| compound | space group | system | theory | remark | electron-phonon coupling constant λ | measured |
|---|---|---|---|---|---|---|
| hexagonal Bi2Ta3S6 | #193 | - | linear response in r²SCAN | - | 0.55 | - |
| hexagonal Ca3ZnAl2Si3 | #189 | spin-orbit: if heavy | linear response in r²SCAN | - | 0.52 | - |
| monoclinic Hf8C2O | #12 | - | linear response in r²SCAN | - | 0.31 | - |
| cubic Ca6Mg2O | #225 | - | linear response in r²SCAN | - | 0.31 | - |
| cubic ScZr3N4 | #221 | - | linear response in r²SCAN | - | 0.60 | - |
| rhombohedral Th4CSe3 | #166 | - | linear response in PBEsol | - | 0.40 | - |
| monoclinic PdV2Se6 | #12 | - | linear response in r²SCAN | - | 0.65 | - |
| monoclinic HfZr5N6 | #12 | - | linear response in r²SCAN | - | 0.83 | - |
| trigonal HfNb6Mo5 | #156 | - | linear response in PBEsol | - | 0.50 | - |
| monoclinic Y4Cu2Cd3 | #10 | - | linear response in r²SCAN | - | 0.52 | - |
| rhombohedral Mg2Cu3Ge | #166 | - | linear response in r²SCAN | - | 0.27 | - |
| CoCuSi4 | R-3m | spin-orbit: if heavy | linear response in r²SCAN | - | 0.45 | - |
| rhombohedral ScHf3N4 | #166 | - | linear response in r²SCAN | - | 0.76 | - |
| monoclinic Hf3Ti2TaN6 | #8 | - | linear response in PBEsol | relaxed again into space group C2/m | 1.11 | - |
| trigonal CaNb2CN2 | #164 | - | linear response in r²SCAN | - | 0.86 | - |
| Co3BeSi4 | C2/m | - | linear response in r²SCAN | - | 0.51 | - |
| monoclinic NbMo6N4 | #12 | - | linear response in r²SCAN | - | 0.76 | - |
| rock-salt ScS | - | spin-orbit: if heavy | linear response in r²SCAN | - | 0.87 | electron–phonon coupling constant 0.61 (rocksalt, ceramic, by McMillan's formula, specific heat with McMillan formula) |
| YRh4B4 | P42/n | - | linear response in r²SCAN | - | 0.32 | YRh4B4 (P42/nmc): electron–phonon coupling constant 0.69 (by McMillan's formula, from Tc and Debye temperature) |
| rhombohedral Y2Sc3Se5 | #166 | - | linear response in r²SCAN | - | 0.51 | - |
| HoYRu2B4 | Amm2 | - | linear response in r²SCAN | - | 0.89 | - |
| LiZn2GeO4 | I-42m | - | linear response in PBEsol | - | 0.73 | - |